According to SevenNet-0+D3(BJ) (machine-learned potential), tetragonal SrSnO3 [I4/mcm] has an average volume per atom of 13.5 Å³ per atom. As measured, SrSnO3 (Pnma) has a volume of 13.13 Å³/atom (diffraction). At the GFN1-xTB (tight binding) level, ordered In0.75Al0.25N [P3m1, trigonal] shows an average volume per atom of 16.1 Å³ per atom. According to r²SCAN, BaCd2P2 [P-3m1, trigonal] has an average volume per atom of 25.8 Å³ per atom. According to GGA-PBE, Sn3CGe2 [P3m1, trigonal] has an average volume per atom of 25.3 Å³ per atom. At the r2SCAN+D3(BJ) level, ordered BeZnSe1.5Te0.5 [Pmm2, orthorhombic] shows an average volume per atom of 20.8 Å³ per atom. According to MEAM (force field), CoAl6 [C2/m] has an average volume per atom of 15.0 Å³ per atom. According to r²SCAN, KO3Cl phase II has an average volume per atom of 16.2 Å³ per atom. In the lab, KO3Cl (P21/m) shows a volume of 17.05 Å³/atom (diffraction). At the MACE-MPA-0 (machine-learned potential) level, CoRu [P4/mmm] shows an average volume per atom of 12.4 Å³ per atom.